Simulation summary

According to PET-OMAD-S (machine-learned potential), monoclinic Y6AlGaN8 (C2/m, #12) has a shear modulus (Hill average) of 80.38 GPa, a Young's modulus (Hill average) of 208.8 GPa, a Poisson's ratio (Hill average) of 0.299, a longitudinal speed of sound in a polycrystal of 6.850 km/s, a transverse speed of sound in a polycrystal of 3.667 km/s and an elastic Debye temperature of 520.1 K.
In experiments on unstrained HgSe (F-43m), the shear modulus is 14.8 GPa (isotropic average of measured elastic constants), the C12 is 44 GPa (300 K) and the Poisson's ratio is 0.361 (isotropic average of measured elastic constants). In experiments on unstrained HgSe (cubic, F-43m), the C44 is 22 GPa. In experiments on unstrained HgSe (zinc blende, F-43m), the C11 is 62.2 GPa (292 K, ultrasound). At the MACE-MPA-0 (machine-learned potential) level, zinc-blende HgSe (F-43m) (on the lattice of CdSe) shows a shear modulus (Hill average) of 11.62 GPa, a Young's modulus (Hill average) of 32.02 GPa, an elastic constant C11 of 50.98 GPa, an elastic constant C12 of 40.32 GPa, an elastic constant C44 of 19.43 GPa and a Poisson's ratio (Hill average) of 0.378.
According to PET-OMat-S (machine-learned potential), LaPtBi (F-43m) (on the lattice of LuPtBi) has a shear modulus (Hill average) of 50.28 GPa, a Young's modulus (Hill average) of 135.3 GPa, an elastic constant C11 of 234.5 GPa, an elastic constant C12 of 101.3 GPa, an elastic constant C44 of 41.62 GPa and a Poisson's ratio (Hill average) of 0.345.
At the SevenNet-0 (machine-learned potential) level, rock-salt InN shows a shear modulus (Hill average) of 68.11 GPa, a Young's modulus (Hill average) of 179.5 GPa, an elastic constant C11 of 236.3 GPa, an elastic constant C12 of 128.5 GPa, an elastic constant C44 of 79.65 GPa and a Poisson's ratio (Hill average) of 0.318.